First-principles data

| formula | symmetry | case | functional | remark | computed min. direct gap [eV] | expt. |
|---|---|---|---|---|---|---|
| hexagonal ZnO | P6_3mc | - | HSE06 | - | 2.349 | ZnO (hexagonal, P63mc): band gap 3.3 eV |
| ZnHgCl4 | - | 2D slab, lattice fixed to that of HgZnBr4 | PBE | - | 2.446 | - |
| TiGeO4 | Cmmm | - | GW (G0W0 from PBE) | - | 2.857 | - |
| monoclinic In4PAs3 | Cm | - | LAK | - | 0.499 | - |
| tetragonal PbZrSr2O6 | P4mm | lattice fixed to that of Sr2ZrTiO6 | r2SCAN+rVV10 | - | 2.857 | - |
| GaAlO3 | Cm | -4.5% biaxial strain in the (001) plane, other dimensions held | HSE06@PBE | - | 5.947 | GaAlO3 (alloy, R-3c): band gap 6.45 eV (film, XPS energy-loss onset) |
| tetragonal Al2Sc3N5 | I4/mmm | - | PBE | doubtful: the gap is so narrow that the bands may be crossed or inverted | 0.102 | - |
| trigonal Sn2ZrHfS8 | P3m1 | -0.8% equibiaxial strain in (0001) | LDA | - | 1.372 | - |